DFT results

We ran mBEEF on SrMg₅ (P6/mmm, #191) and found that its density of states within about 0.2 eV of the Fermi energy is 0.494 states/eV per atom. We ran r2SCAN+SOC on AlB2-type CrB2 (P6/mmm) (+1.5% shear strain between [1-100] and [11-20]) and found that its density of states within about 0.2 eV of the Fermi energy is 0.397 states/eV per atom, its largest atomic spin magnetic moment is 2.161 μB and its magnitude of the largest atomic orbital magnetic moment is 0.010 μB. As measured, unstrained CrB2 (hexagonal C32 (AlB2-type), P6/mmm) has an ordered moment of 0.5 μB (single crystal, for Cr, neutron scattering). When Ta3Ru (Fm-3m) is calculated with HSE06, the density of states within about 0.2 eV of the Fermi energy is 0.470 states/eV per atom and the average band velocity magnitude at E_F is 5.795 10⁵ m/s. When LaIr2Zn2 (I4/mmm) is calculated with r2SCAN, the density of states within about 0.2 eV of the Fermi energy is 0.405 states/eV per atom, the intraband plasma frequency ω_p (isotropic average) is 4.081 eV, the ħω_p,ab is 3.973 eV, the Drude plasma energy ħω_p along the c axis is 4.289 eV, the orientation-averaged ρλ product is 16.57 10⁻¹⁶ Ω m² and the ρλ figure of merit for basal-plane transport is 17.54 10⁻¹⁶ Ω m². We ran r2SCAN+SOC on HfZr₂ (P6/mmm, #191) and found that its density of states within about 0.2 eV of the Fermi energy is 0.708 states/eV per atom and its average band velocity magnitude at E_F is 3.634 10⁵ m/s. When Au₂LiZn₄ (R-3m, #166) is calculated with LDA, the density of states within about 0.2 eV of the Fermi energy is 0.281 states/eV per atom. We ran HLE17 on Hf2RuN3 (Immm) and found that its density of states within about 0.2 eV of the Fermi energy is 0.244 states/eV per atom. When NiCuIn₄ (P4/mmm, #123) is calculated with LDA, the density of states within about 0.2 eV of the Fermi energy is 0.338 states/eV per atom. We ran vdW-DF-cx on Mo₂TiS₅Se (Cm, #8) (on the lattice of Hf2TiS5Se) and found that its density of states within about 0.2 eV of the Fermi energy is 0.459 states/eV per atom. When Ir₂TiGa (Fm-3m, #225) is calculated with WC, the density of states within about 0.2 eV of the Fermi energy is 1.320 states/eV per atom and the average band velocity magnitude at E_F is 1.870 10⁵ m/s. When Sr₂PtPd₃ (R-3m, #166) is calculated with r2SCAN, the density of states within about 0.2 eV of the Fermi energy is 0.451 states/eV per atom, the intraband plasma frequency ω_p (isotropic average) is 3.238 eV, the ħω_p,ab is 2.969 eV, the Drude plasma energy ħω_p along the c axis is 3.717 eV, the orientation-averaged ρλ product is 21.15 10⁻¹⁶ Ω m² and the ρλ figure of merit for basal-plane transport is 24.58 10⁻¹⁶ Ω m². We ran PBEsol on In₄BiSb₂Se (I-42m, #121) (+1% biaxial strain in the (100) plane) and found that its density of states within about 0.2 eV of the Fermi energy is 0.263 states/eV per atom, its energy difference ΔE with respect to the unstrained lattice is 0.847 meV atom⁻¹ and its average of the two in-plane principal stresses (tension taken as positive) is 0.381 GPa. We ran v2-sregTM on FeB-type TiSi (+1.6% biaxial strain in the (100) plane) and found that its density of states within about 0.2 eV of the Fermi energy is 0.304 states/eV per atom. We ran r2SCAN on CaCu₂As₂ (P-3m1, #164) (on the lattice of CaMn2As2) and found that its density of states within about 0.2 eV of the Fermi energy is 0.801 states/eV per atom. When TiPdAl (P63/mmc) (+2% biaxial strain in the (0001) plane) is calculated with OFR2, the density of states within about 0.2 eV of the Fermi energy is 0.683 states/eV per atom, the energy difference ΔE with respect to the unstrained lattice is 9.519 meV atom⁻¹ and the average of the two in-plane principal stresses (tension taken as positive) is 5.460 GPa. We ran HSE06 on GaAlNAs (Pmn21) and found that its density of states within about 0.2 eV of the Fermi energy is 0.029 states/eV per atom. We ran r2SCAN-L on ordered Hf₀.₅Zr₀.₅Mn₂ (F-43m, #216) and found that its density of states within about 0.2 eV of the Fermi energy is 0.987 states/eV per atom, its spin polarization near E_F is 47.26 % and its largest atomic spin magnetic moment is 1.210 μB. We ran r2SCAN on Ca2Au3Si (Pmm2) (on the lattice of Sr2Au3Si) and found that its density of states within about 0.2 eV of the Fermi energy is 0.452 states/eV per atom, its intraband plasma frequency ω_p (isotropic average) is 4.672 eV and its orientation-averaged ρλ product is 16.59 10⁻¹⁶ Ω m². We ran MS2 on Hf5Pt3 (P-4m2) (+2% uniaxial strain along [001]) and found that its density of states within about 0.2 eV of the Fermi energy is 0.728 states/eV per atom. We ran HSE06 on IrIn6 (P4/mmm) (-2% biaxial strain in the (001) plane) and found that its density of states within about 0.2 eV of the Fermi energy is 0.418 states/eV per atom and its average of the two in-plane principal stresses (tension taken as positive) is -2.127 GPa. When ScTaMo₄ (F-43m, #216) is calculated with SCAN, the density of states within about 0.2 eV of the Fermi energy is 0.471 states/eV per atom. When VPt₂ (I4/mmm, #139) is calculated with HISS+SOC, the density of states within about 0.2 eV of the Fermi energy is 0.458 states/eV per atom and the average band velocity magnitude at E_F is 4.468 10⁵ m/s. We ran HSE06 on YScC (P2/m) (+2.4% uniaxial strain along [010], other dimensions held) and found that its density of states within about 0.2 eV of the Fermi energy is 0.441 states/eV per atom, its energy difference ΔE with respect to the unstrained lattice is 6.392 meV atom⁻¹ and its uniaxial stress (tension positive) is 4.238 GPa. We ran HSE06 on Rh₂NiGe (P4/mmm, #123) and found that its density of states within about 0.2 eV of the Fermi energy is 0.689 states/eV per atom and its average band velocity magnitude at E_F is 3.810 10⁵ m/s. We ran BEEF-vdW on In5Zn (C2/m) and found that its density of states within about 0.2 eV of the Fermi energy is 0.391 states/eV per atom. When Au₃AsSe₄ (P-43m, #215) is calculated with LDA, the density of states within about 0.2 eV of the Fermi energy is 0.559 states/eV per atom. When TiPd₅P (P4/mmm, #123) is calculated with r2SCAN, the density of states within about 0.2 eV of the Fermi energy is 0.549 states/eV per atom. We ran HISS on α-Ti (-2% uniaxial strain along [0001]) and found that its density of states within about 0.2 eV of the Fermi energy is 0.504 states/eV per atom and its average band velocity magnitude at E_F is 4.648 10⁵ m/s. When ZrTi3N4 (Pmmm) is calculated with HSE06, the density of states within about 0.2 eV of the Fermi energy is 0.309 states/eV per atom. We ran r2SCAN-L on rocksalt TiN (+1.2% shear strain between [001] and [110]) and found that its density of states within about 0.2 eV of the Fermi energy is 0.433 states/eV per atom, its average band velocity magnitude at E_F is 6.819 10⁵ m/s, its energy difference ΔE with respect to the unstrained lattice is 0.735 meV atom⁻¹ and its τ is 2.079 GPa. We ran PBEsol on AgB (R-3m, #166) and found that its density of states within about 0.2 eV of the Fermi energy is 0.279 states/eV per atom. We ran GAM on HfNb₂CN₂ (Immm, #71) (on the lattice of HfZr2CN2) and found that its density of states within about 0.2 eV of the Fermi energy is 0.301 states/eV per atom.